Computed values

## Cd2Zn2Se3Te (Cm), -3% equibiaxial strain in (001)
Stillinger-Weber (force field) results
strain energy: 17.01 meV atom⁻¹
average in-plane normal stress (+ tensile, − compressive): -3.538 GPa

## Cd4SSe2Te (Cm)
GGA-PBEsol results
hole conductivity effective mass (directional harmonic mean): 0.135 m_0

## NbSe2, sheet, +0.75% biaxial strain in its plane
GGA-PBE results
wavenumber of the lowest-lying optical phonon at the Brillouin zone centre (negative if imaginary): 122.8 cm-1

## HfGeSi2O8 (I-4m2), -1% equibiaxial strain in (001)
LAK results
hole conductivity effective mass (directional harmonic mean): 1.975 m_0

## PtCoOSe (R3m)
GGA-PBE results
calculated density: 10.15 g cm⁻³
average nearest-neighbor distance ⟨d_NN⟩: 2.075 angstrom
cell parameter a: 3.145 angstrom
cell parameter along the c axis: 20.00 angstrom
mean radius of the first coordination shell around the platinum site: 1.996 angstrom

## MoRe (Pm-3m)
r²SCAN results
average DOS within approximately ±0.2 eV of the Fermi level: 0.908 states/eV per atom
mean magnitude of the group velocity on the Fermi surface: 6.380 10⁵ m/s

## Co2PAs (Pmc21), -1.2% biaxial strain in the (001) plane
GGA-PBEsol results
maximum distance from As to its first-shell neighbors: 2.378 angstrom
strain perpendicular to the (001) plane: 1.062 %

## AlBSb2 (P-6m2)
HSE results
calculated electronic band gap: 0.0 eV

## TiCuW2 (R3m)
EAM (force field) results
wavenumber of the lowest-lying optical phonon at the Brillouin zone centre (negative if imaginary): 59.93 cm-1

## ordered Ga0.25Sc0.75N (P-43m)
PET-OMat-S (machine-learned potential) results
incompressibility: 144 GPa

## In (indium) (P6_3/mmc)
r²SCAN results
mean atomic volume: 26 Å^3/atom
experiment: In (I4/mmm): volume = 25.49 Å³/atom (diffraction)

## Ti4CN3 (P4/mmm), +2% [001] uniaxial strain
GFN1-xTB (tight binding) results
strain energy: 3.727 meV atom⁻¹
longitudinal stress in uniaxial tension (+) or compression (−): 5.716 GPa

## CoFe2 (Fmmm), -1% biaxial strain in the (001) plane
r²SCAN results
average DOS within approximately ±0.2 eV of the Fermi level: 0.423 states/eV per atom
mean magnitude of the group velocity on the Fermi surface: 5.416 10⁵ m/s
electron spin polarization in an energy window around E_F: -40.06 %
largest atomic spin magnetic moment: 2.735 μ_B

## Sc2InAlN4 (C2/m), +0.8% [100] uniaxial strain
PET-OMat-S (machine-learned potential) results
strain energy: 0.742 meV atom⁻¹
longitudinal stress in uniaxial tension (+) or compression (−): 2.598 GPa

## Mn3SnC (Pm-3m)
optB86b-vdW results
magnetic moment per atom: 0.6 Bohr magnetons per atom
experiment: saturation moment per atom = 0.234 μB (cubic antiperovskite, powder, 5 K, SQUID magnetization)

## trigonal Se (P3121)
PET-MAD-S 1.6 (machine-learned potential) results
remark: doubtful: it includes the strain energy of another functional's geometry
ΔE relative to P3221: -0.41 meV atom⁻¹

## HfZrTi2O8 (Pmmm), -2% biaxial strain in the (001) plane
r²SCAN results
hole conductivity effective mass (directional harmonic mean): 2.382 m_0
strain energy: 18.14 meV atom⁻¹
average in-plane normal stress (+ tensile, − compressive): -13.05 GPa

## SrPbTi2O6 (Amm2)
r²SCAN results
mean atomic volume: 12 Å^3/atom

## ZnSiN2 (R3m), at 3 GPa
PBE+D3(BJ) results
remark: doubtful
static dielectric constant κ: 10

## ordered InP0.8As0.2 (R3m)
B3LYP results
calculated electronic band gap: 1.0 eV

## TiNbRu2 (P4/mmm)
GGA-PBE results
calculated density: 9.345 g cm⁻³
average nearest-neighbor distance ⟨d_NN⟩: 2.681 angstrom
cell parameter a: 3.090 angstrom
cell parameter along the c axis: 6.381 angstrom
Ti-site bond length averaged over the 8 nearest neighbours: 2.656 angstrom

## InAlPSb (R3m)
GGA-PBEsol results
mean atomic volume: 27 Å^3/atom

## Bi2Se2Te, two-dimensional structure, isotropic in-plane strain of +1.6%
LDA results
strain energy: 3.664 meV atom⁻¹
mean in-plane stress (σ_xx + σ_yy)/2 (negative in compression): 1.216 N/m

## W3VS8 (Pmm2), under +2.4% shear between [001] and [100]
GGA-PBE results
average DOS within approximately ±0.4 eV of the Fermi level: 0.234 states/eV per atom

## VNbO4 (Pmma), +1.5% [010] uniaxial strain
GGA-PBE results
mean atomic volume: 18 Å^3/atom

## Ga3NPAs (P3m1), -2.4% equibiaxial strain in (11-20)
GGA-PBE results
strain perpendicular to the (11-20) plane: 1.919 %

## SiC (silicon carbide) (Iba2)
GGA-PBEsol results
calculated minimum direct band gap: 1.796 eV
experiment: SiC (3C, F-43m): smallest direct gap = 6.0 eV (298 K)

## Ru11Mo (Pmm2)
GGA-PBE results
calculated density: 12.02 g cm⁻³
average nearest-neighbor distance ⟨d_NN⟩: 2.657 angstrom
cell parameter a: 2.729 angstrom
unit-cell parameter b: 12.93 angstrom
cell parameter along the c axis: 4.727 angstrom
Mo-site bond length averaged over the 12 nearest neighbours: 2.711 angstrom

## vacancy-ordered double perovskite cesium hexachlorotitanate, P = 4 GPa
TPSS results
remark: doubtful
hole conductivity effective mass (directional harmonic mean): 1.524 m_0

## Fe2Co2PtNi (Amm2), +1% equibiaxial strain in (001)
GGA-PBE results
magnetic moment per atom: 1.7 Bohr magnetons per atom

## HfSnS4 (P3m1), +0.75% shear strain between [1-100] and [11-20]
rev-vdW-DF2 results
remark: doubtful
hole conductivity effective mass (directional harmonic mean): 0.867 m_0

## Mn2Fe3Pt4Ni3 (Amm2)
GGA-PBE results
calculated electronic band gap: 0.0 eV